First-principles data

crystal, space group, system, functional, result, measured
CdZrAg, P63/mmc, -, WC, density of states within about 0.2 eV of the Fermi energy 0.475 states/eV per atom, -
La3AuCu2, P4/mmm, -, r²SCAN+D3(BJ)-ATM, heat of formation -0.35 eV/atom, -
WC-type niobium(III) nitride, P-6m2, -3% [11-20] uniaxial strain, AM05, lowest zone-center optical phonon frequency (negative if imaginary) 537.2 cm⁻¹, -
HfGeSe4, I41/a, +2.4% uniaxial strain along [100], SevenNet-0 (machine-learned potential), energy relative to the unstrained structure 2.553 meV per atom; applied uniaxial stress (σ > 0 for tension) 1.506 GPa, -
VReP2, P-3m1, -, HSE, cell volume per atom 13.2 A^3/atom, -
bismuth oxyselenide, Immm, -, DFT-LDA, cell volume per atom 21.9 A^3/atom, Bi2O2Se (I4/mmm): volume 18.49 Å³/atom (diffraction)
BaSnF6, Fm-3m, -0.8% biaxial strain in the (001) plane, PET-MAD-S 1.6 (machine-learned potential), cell volume per atom 23.6 A^3/atom, -
Y3PtAl3Sn2, P-62m, -, GGA-PBEsol, heat of formation -0.85 eV/atom, -